{"compound": "MoO6W", "space_group": "No. 35", "method": "r²SCAN", "lattice parameter a [angstrom]": 10.72, "b [angstrom]": 10.74, "cell length c [angstrom]": 3.913, "ρ [g/cc]": 5.540, "mean nearest-neighbour distance [angstrom]": 1.774}
{"compound": "AsGa2Sb", "space_group": "No. 156", "method": "GGA-PBEsol", "lattice parameter a [angstrom]": 4.170, "cell length c [angstrom]": 20.39, "ρ [g/cc]": 5.451, "mean nearest-neighbour distance [angstrom]": 2.510}
{"compound": "Fe2Mg2O7Si", "space_group": "No. 113", "method": "PBE+U", "lattice parameter a [angstrom]": 7.823, "cell length c [angstrom]": 5.042}
{"compound": "Cs2Cu3F12V", "space_group": "No. 12", "method": "PBE+U", "lattice parameter a [angstrom]": 12.43, "b [angstrom]": 7.128, "cell length c [angstrom]": 8.015, "conventional-cell β [°]": 121.3}
{"compound": "Ba2BiO6Ta", "space_group": "No. 148", "method": "GGA-PBEsol", "lattice parameter a [angstrom]": 6.084, "cell length c [angstrom]": 14.62, "ρ [g/cc]": 8.082, "mean nearest-neighbour distance [angstrom]": 2.171}
{"compound": "Au2Bi2Cl2NP", "space_group": "No. 160", "method": "rVV10", "lattice parameter a [angstrom]": 4.003, "cell length c [angstrom]": 43.07, "ρ [g/cc]": 7.733, "mean nearest-neighbour distance [angstrom]": 2.509, "distance from gold to the closest atom in its first coordination shell [angstrom]": 2.313, "d_max from Au to its first coordination shell [angstrom]": 2.470}
{"compound": "PtSi2Ti", "space_group": "No. 31", "system": "ε_biax = +3% in the (001) plane", "method": "GGA-PBE", "lattice parameter a [angstrom]": 3.675, "b [angstrom]": 5.684, "cell length c [angstrom]": 6.152, "ρ [g/cc]": 7.731, "mean nearest-neighbour distance [angstrom]": 2.529, "distance from silicon to the closest atom in its first coordination shell [angstrom]": 2.507}
{"compound": "B2CoFe", "space_group": "No. 11", "system": "ε_biax = +1.2% in the (010) plane", "method": "GGA-PBEsol", "lattice parameter a [angstrom]": 3.946, "b [angstrom]": 2.995, "cell length c [angstrom]": 5.577, "ρ [g/cc]": 7.334, "mean nearest-neighbour distance [angstrom]": 1.974, "distance from iron to the closest atom in its first coordination shell [angstrom]": 2.104}
{"compound": "CoMnO3", "space_group": "No. 148", "system": "uniaxially strained by +1.5% along [0001]", "experiment": "unstrained CoMnO3 (ilmenite, R-3): a = 4.933, c = 13.71 Å (298 K)", "method": "GGA-PBEsol", "lattice parameter a [angstrom]": 4.791, "cell length c [angstrom]": 13.86, "ρ [g/cc]": 5.856, "mean nearest-neighbour distance [angstrom]": 1.873, "distance from oxygen to the closest atom in its first coordination shell [angstrom]": 1.858, "d_max from O to its first coordination shell [angstrom]": 2.120}
{"compound": "HfO6Sr2Zr", "space_group": "No. 87", "system": "ε_biax = -1.5% in the (001) plane", "method": "GGA-PBE", "lattice parameter a [angstrom]": 5.710, "cell length c [angstrom]": 8.433, "ρ [g/cc]": 6.534, "mean nearest-neighbour distance [angstrom]": 2.183, "distance from oxygen to the closest atom in its first coordination shell [angstrom]": 2.067, "d_max from O to its first coordination shell [angstrom]": 2.119}
{"compound": "AgCd", "space_group": "No. 221", "experiment": "a = 3.33 Å (β', CsCl type, 298 K)", "method": "DFT-LDA", "lattice parameter a [angstrom]": 3.270, "ρ [g/cc]": 10.46, "mean nearest-neighbour distance [angstrom]": 2.832}
{"compound": "CLi", "space_group": "No. 71", "system": "ε_biax = +3% in the (010) plane", "experiment": "CLi (Immm): a = 3.656, b = 4.834, c = 5.442 Å (single crystal, powder X-ray diffraction, on the paper's own axes); unstrained CLi (orthorhombic, Immm): density 1.3 g/cm³", "method": "GGA-PBEsol", "lattice parameter a [angstrom]": 3.680, "b [angstrom]": 4.788, "cell length c [angstrom]": 5.466, "ρ [g/cc]": 1.307, "mean nearest-neighbour distance [angstrom]": 1.727, "distance from carbon to the closest atom in its first coordination shell [angstrom]": 1.259}